First-principles data

Within LDA, a neutral missing O atom (v$_{\mathrm{O}}$) (next to 3 Al and 1 Ga) in ordered In$_{0.5}$Ga$_{0.5}$AlO$_{3}$ [Cm] (30-atom cell, chemical potentials of the pure elements) is found to have a ΔE$_{f}$ of 5.8 eV.
Within GFN1-xTB (tight binding), ordered Ga$_{0.5}$Al$_{0.5}$P [P-4m2] is found to have a B$_{0}$ of 69 GPa.
Within rev-vdW-DF2, the ordered GaP$_{0.8}$As$_{0.2}$(0 1 0) surface [Cm] (7.9 Å thick film) is found to have an electron affinity (EA) of 4.1 eV.
Ge$_{2}$SbGaTe$_{5}$ [P3m1] was studied in rVV10, where its unit cell dimension a equals 4.272 angstrom, its unit-cell edge length c equals 17.07 angstrom, its crystal density equals 6.001 g cm⁻³, its ⟨d$_{NN}$⟩ equals 2.965 angstrom and its mean separation ⟨d⟩ between tellurium and its 3 closest neighbors equals 2.973 angstrom.
The (110) surface of RuRhCo2 [P4/mmm] (5.6 Å film) was studied in PBE, where its electronic density of states near the Fermi level (within about 0.2 eV) equals 2.115 states/eV per atom, its spin polarization P close to the Fermi level equals -29.11 % and its highest spin moment of any atom equals 1.584 Bohr magnetons.
Within PBE+D3, a neutral missing Te atom (v$_{\mathrm{Te}}$) (site 1 of 6) in a sheet of InSb$_{3}$Te$_{6}$ (20-atom cell, chemical potentials of the pure elements) (remark: doubtful: it includes the strain energy of another functional's geometry) is found to have a ΔE$_{f}$ of 1.2 eV.
TiSiO$_{4}$ [P2] was studied in PBEsol, where its enthalpy of formation equals -2.9 eV atom⁻¹.
The (010) surface of Ge7C [Cm] (3.8 Å film) was studied in PBEsol, where its valence band maximum below the vacuum level equals 4.9 eV.
Within r2SCAN, a neutral missing Sb atom (v$_{\mathrm{Sb}}$) (site 1 of 2) in ordered InP$_{0.25}$Sb$_{0.75}$ [Pmm2] (32-atom cell, chemical potentials of the pure elements) (remark: doubtful: it includes the strain energy of another functional's geometry) is found to have a ΔE$_{f}$ of 2.8 eV.
Hf2Sn2Se3S5 [Cm] was studied in PBE+D3(BJ), where its mean atomic volume equals 23 Å^3/atom.
In the lab, Ru (P63/mmc) shows a volume of 13.55 Å³/atom (diffraction). Within r2SCAN, Ru is found to have a mean atomic volume of 13 Å^3/atom.
Within PBE, the (1 0 0) surface of titanium cobalt nickel silicide (Ti$_{2}$CoNiSi$_{2}$) [Pmn2$_{1}$] (3.7 Å thick film) is found to have an electronic density of states near the Fermi level (within about 0.2 eV) of 0.869 states/eV per atom.
A Sb substitutional on Se (Sb$_{\mathrm{Se}}$) (site 2 of 3) in ordered In$_{0.25}$Ga$_{0.75}$Te$_{0.25}$Se$_{0.75}$ [P3m1] (1/12 substitution) was studied in LDA (remark: doubtful), where its cell spin magnetic moment equals 0.333 Bohr magnetons and its highest spin moment of any atom equals 0.071 Bohr magnetons.
The (0 1 0) surface of Ti-Mo-Al compound TiMoAl$_{6}$ [C2/m] (3.8 Å thick film) was studied in PBE, where its vacuum work function equals 4.2 eV.
The (0 0 1) surface of chromium silicide (CrSi) [P2$_{1}$3] (4.6 Å thick film) was studied in PBE, where its magnetization M equals 0.0 μB/atom.
Within WC, the ordered In$_{0.4}$Ga$_{0.6}$Sb(1 0 0) surface [Imm2] (4.4 Å thick film) is found to have an electron affinity (EA) of 3.7 eV.
Within PBEsol, P substituting for Se in PdSe2 [Pa-3] (1 in 16) (remark: doubtful: it includes the strain energy of another functional's geometry) is found to have a ΔE$_{sub}$ of -0.2 eV.
Ru substituting for Fe in LaFe4Sb12 [Im-3] (12.5% Ru) was studied in PBEsol, where its cell spin magnetic moment equals 1.577 Bohr magnetons and its highest spin moment of any atom equals 0.317 Bohr magnetons.
Within r2SCAN, ordered Sn$_{0.5}$Ge$_{0.5}$O$_{2}$ [Cmmm] is found to have a calculated E$_{gap}$ of 1.6 eV.
A neutral Co vacancy in Co3NiSi8 [Pm-3m] (24-atom cell, from the pure elements) was studied in PBEsol, where its ΔE$_{f}$ equals 2.9 eV.
Within PBE, the (0 0 1) surface of zirconium germanide (ZrGe$_{2}$) [Cmcm] (3.8 Å thick film) is found to have a vacuum work function of 4.0 eV.
Within PBE, the (111) surface of cubic BaCl2 [Fm-3m] (12.8 Å film) is found to have a ⟨d$_{NN}$⟩ of 3.183 angstrom, a film thickness measured between the outermost atomic centers of 10.71 angstrom and a minimum nearest-neighbour distance of 3.169 angstrom.
Within LDA, the ordered Si$_{0.5}$Ge$_{0.5}$(11-20) surface [R-3m] (6.0 Å layer with hydrogen surface passivation) is found to have an electron affinity (EA) of 3.4 eV.
When KCl (Fm-3m) is measured, the electronic permittivity is 2.19 and the refractive index is 1.46 (mid-IR optics). rock-salt KCl [Fm-3m] was studied in PBEsol, where its average high-frequency dielectric constant equals 2.383, its directionally averaged long-wavelength refractive index equals 1.544 and its signed birefringence (n$_{ε}$ − n$_{ω}$) equals 0.000.
Experiment gives bulk Al2O3 (R-3c) a band gap of 8.8 eV. The (110) surface of θ-Al2O3 [C2/m] (5.7 Å film) was studied in HSE06@PBE, where its calculated direct gap E$_{g}$,dir equals 5.717 eV.
The (1 1 0) surface of manganosite (MnO) (9.4 Å thick film) was studied in LDA (remark: not the ground state), where its electronic density of states near the Fermi level (within about 0.2 eV) equals 0.544 states/eV per atom, its spin polarization P close to the Fermi level equals 17.07 % and its highest spin moment of any atom equals 4.600 Bohr magnetons.
Within SevenNet-0 (machine-learned potential), ordered Cd$_{0.2}$Mg$_{0.8}$O [Cm] is found to have a Voigt–Reuss–Hill shear modulus of 40.17 GPa, a modulus of elasticity (Hill average) of 107.2 GPa and a maximum zone-centre phonon frequency ω$_{max}$ of the modelled cell of 554.6 cm^-1.
Within PBEsol, a neutral missing Zr atom (v$_{\mathrm{Zr}}$) in zirconium titanium tungsten silicide (ZrTiWSi$_{6}$) [P2] (36-atom cell, chemical potentials of the pure elements) is found to have a ΔE$_{f}$ of 3.9 eV.
Within PBE, the ordered In$_{0.5}$Ga$_{0.5}$Sb(11-20) surface [P3m1] (4.5 Å thick film) is found to have a valence band maximum below the vacuum level of 5.0 eV.
Within PBE, the (11-20) surface of ScInN2 [P3m1] (3.5 Å film) is found to have an electron affinity (EA) of 2.9 eV.
The (0 1 0) surface of thenardite (Na$_{2}$SO$_{4}$) (11.9 Å thick film) was studied in WC, where its electron affinity (EA) equals 1.3 eV.
Within PET-OMAD-S+D3(BJ) (machine-learned potential), a freestanding sheet of 3R-MoSSe (1-layer slab) is found to have a cleaving energy of 0.9 J m-2.